Computed values

Y2Ga2AlInN6 (space group P1) (-1.5% uniaxial strain along [001]) was studied in LDA, where its mean electron mass equals 0.39 electron masses.

HfMoN2 (space group P-6m2) (+1% biaxial strain in the (0001) plane) was studied in PET-MAD-S 1.6 (machine-learned potential), where its energy relative to the unstrained cell equals 3.584 meV/atom and its mean in-plane stress, positive in tension equals 5.361 GPa.

OSb<sub>4</sub>Se<sub>4</sub>Te (space group Cm) was studied in SevenNet-0+D3(BJ) (machine-learned potential) (remark: without LO-TO splitting), where its top optical phonon equals 345 cm⁻¹.

Pd<sub>3</sub>Rh (space group Pm-3m) was studied in SevenNet-l3i5 (machine-learned potential), where its volume equals 15.1 Å³ per atom.

Within r2SCAN, SSe<sub>2</sub>Zn<sub>3</sub> (space group Imm2) is found to have a calculated smallest direct gap of 1.906 eV.

Experiment gives AlF4Rb (P4/mbm) a = 5.123, c = 6.282 Å (diffraction). α-AlF<sub>4</sub>Rb (space group P4/mbm) was studied in PBE, where its lattice constant a equals 5.215 Å, its lattice constant c equals 6.415 Å, its density equals 3.587 g/cm³ and its mean distance to the nearest neighbour equals 2.008 Å.

Bi2VAsO8 (space group I-4) (+1.6% biaxial strain in the (110) plane) was studied in PBE, where its energy relative to the unstrained cell equals 3.309 meV/atom and its mean in-plane stress, positive in tension equals 2.470 GPa.

Within r2SCAN, Ca4PdO6 (space group R-3c) is found to have a volume of 12.7 Å³ per atom.

Within r2SCAN, CoNiGeSi (space group Pmm2) (-1% biaxial strain in the (100) plane) is found to have a longest distance from Co to its first shell of neighbours of 3.017 Å and a strain normal to the (100) plane of 1.806 %.

Within PBEsol, güggenite (Cu<sub>2</sub>MgO<sub>3</sub>) (-1.5% biaxial strain in the (001) plane) is found to have a density of states within about 0.4 eV of the Fermi level of 0.348 states/eV per atom, an energy relative to the unstrained cell of 3.895 meV/atom and a mean in-plane stress, positive in tension of -4.030 GPa.

Within PBE, an ultrathin sheet of S<sub>4</sub>TaW is found to have a density of states within about 0.2 eV of the Fermi level of 0.408 states/eV per atom.

WO3 (space group Pm-3m) (-1% uniaxial strain along [110]) was studied in MACE-MPA-0 (machine-learned potential), where its energy relative to the unstrained cell equals 0.923 meV/atom and its uniaxial stress, positive in tension equals -2.035 GPa.

Experimentally, I2Ni (R-3m) has an ordered moment of 1.6 μB (for Ni, at 4.2 K). Within r2SCAN, CdCl2-type I<sub>2</sub>Ni (remark: not the ground state) is found to have a largest spin moment on one atom of 1.424 μB.

Within PBEsol, As<sub>2</sub>CuNiSr (space group I-4m2) (+0.75% biaxial strain in the (110) plane) is found to have a lattice constant a of 4.135 Å, a lattice constant c of 10.40 Å, a density of 6.718 g/cm³, a mean distance to the nearest neighbour of 2.565 Å, a shortest distance from Ni to its first shell of neighbours of 2.403 Å and a longest distance from Ni to its first shell of neighbours of 2.403 Å.

Within PET-MAD-S 1.6 (machine-learned potential), Cu<sub>2</sub>O<sub>6</sub>WZr (space group R-3) is found to have a bulk modulus of 210 GPa.

Within LDA+SOC, N<sub>2</sub>TiW (space group P-6m2) (at 4 GPa) (remark: doubtful: the average over energy may be far from the value at the Fermi level itself, and can even change the other way) is found to have a density of states within about 0.2 eV of the Fermi level of 0.465 states/eV per atom.

AlCr<sub>2</sub>N<sub>3</sub>Ti<sub>2</sub> (space group P6<sub>3</sub>mc) (-1.5% biaxial strain in the (0001) plane) was studied in PBE, where its strain normal to the (0001) plane equals 0.972 %.

An ultrathin sheet of S<sub>6</sub>Sn<sub>2</sub>Zr (-1% biaxial strain in its plane) was studied in PBE, where its electron affinity equals 5.69 eV.

Hg2SSe (space group Cm) was studied in PET-OMat-S (machine-learned potential), where its volume equals 28.9 Å³ per atom.

Within PBE, IrMn<sub>6</sub>N<sub>2</sub>Ni (space group P4/mmm) (at 2.5 GPa) is found to have a density of states within about 0.2 eV of the Fermi level of 1.139 states/eV per atom.

Within WC, GeTeS4 (space group Cmmm) is found to have a density of states within about 0.2 eV of the Fermi level of 0.336 states/eV per atom.

Within PET-MAD-S 1.6 (machine-learned potential), InGaAlP3 (space group P3m1) is found to have an elastic constant C44 of 35.95 GPa, a Poisson's ratio (Hill average) of 0.267, a Vickers hardness (empirical estimate) of 6.135 GPa, a longitudinal speed of sound in a polycrystal of 5.788 km/s, a transverse speed of sound in a polycrystal of 3.264 km/s and an elastic Debye temperature of 385.3 K.

Al<sub>2</sub>P<sub>7</sub>Sc<sub>5</sub> (space group C2/m) (+1% biaxial strain in the (010) plane) was studied in LAK, where its calculated band gap equals 0.00 eV.

When unstrained Rb2Se3 (Cmc21) is measured, the volume is 34.02 Å³/atom (diffraction). Within PBEsol, Rb<sub>2</sub>Se<sub>3</sub> (space group Cmc2<sub>1</sub>) (-1.5% uniaxial strain along [010]) is found to have a volume of 32.0 Å³ per atom.